Calculated properties

## InGaTe [P3m1], -1% [0001] uniaxial strain
HISS+SOC results
calculated band gap: 0.0 eV

## AgRb2GaF6 [P-3m1]
HSE06 results
calculated band gap: 5.0 eV

## Mg2NbPd3 [P4/mmm]
r2SCAN results
calculated band gap: 0.0 eV

## HgCdSSe [P63mc], constrained to the HgZnSSe lattice
N12-SX results
calculated band gap: 1.0 eV

## PbGaAlTe4 [P4/nbm]
revTPSS results
calculated band gap: 0.4 eV

## ordered Hg0.5Cd0.5Se [Pmc21]
mBJ results
calculated band gap: 1.0 eV

## WTiMoS6 [P3m1]
LDA+SOC results
calculated band gap: 0.0 eV

## Mg2ZrIn [P4/mmm]
HSE06 results
calculated band gap: 0.0 eV

## Sr2Ag3In [Cm], pressure: 1 GPa
rev-vdW-DF2 results
calculated band gap: 0.0 eV

## SiSbTe3 [R-3]
HSE06+D3(BJ) results
calculated band gap: 1.0 eV
measured: band gap 0.6 eV (powder, optical absorption edge)

## Ti4S3Se3Te2 [P3m1]
HISS results
calculated band gap: 0.0 eV

## Zn5S2Se2Te [R3m]
HISS results
calculated band gap: 1.7 eV

## rock salt TiC, -1.5% [001] uniaxial strain
HSE06 results
calculated band gap: 0.0 eV

## TiNH [F-43m]
AM05 results
calculated band gap: 0.3 eV

## PtPdSe4 [P21/c]
M06-2X results
calculated band gap: 3.6 eV

## Li2CdSiSe4 [I-4]
r2SCAN50 results
calculated band gap: 6.1 eV

## In2Al3As2Sb3 [R3m], constrained to the In2Ga3As2Sb3 lattice
LDA results
calculated band gap: 0.0 eV

## Ru5IrNi3 [P31m]
TASK results
calculated band gap: 0.0 eV

## SrZnInAl2 [Imm2], constrained to the SrZnInGa2 lattice
HSE06 results
calculated band gap: 0.0 eV

## MgLuPt2Al2 [P-3m1]
rev-vdW-DF2 results
calculated band gap: 0.0 eV

## Sn2Pb3Si3 [R3m]
HSE06 results
calculated band gap: 0.0 eV

## calcite (CaCO3), (10-10) biaxial strain, ε = +2.25%
GW (G0W0 from HSE06) results
calculated band gap: 8.5 eV

## Mg2Si [Fm-3m], pressure: 1.5 GPa
HSE06 results
calculated band gap: 0.6 eV
measured: Mg2Si (cubic, Fm-3m) at ambient pressure: band gap 0.77 eV

## NbAgCo3Ni [R3m], +1.5% biaxial strain in (0001), no Poisson relaxation
PBEsol results
calculated band gap: 0.0 eV

## ordered Mg0.2Hg0.8Te [R3m], constrained to the CdHg4Te5 lattice
HSE06 results
calculated band gap: 0.3 eV

## NbPd4 [I4/m], -1% biaxial strain in the (001) plane
r2SCAN results
calculated band gap: 0.0 eV

## Ca3YSc2Pt6 [C2]
PBEsol results
calculated band gap: 0.0 eV

## ordered MgSe0.5S0.5 [P3m1], (4+4) SL
DD-PBE0 results
calculated band gap: 4.2 eV

## Zr4IrGa [I422]
vdW-DF-C09 results
calculated band gap: 0.0 eV

## NbMo2Al [Ama2]
rev-vdW-DF2 results
calculated band gap: 0.0 eV

## Au3Ag [Cmmm]
WC results
calculated band gap: 0.0 eV

## La2BiO2 [I4/mmm], +1.6% biaxial strain in the (001) plane, other dimensions held
PBEsol results
calculated band gap: 0.0 eV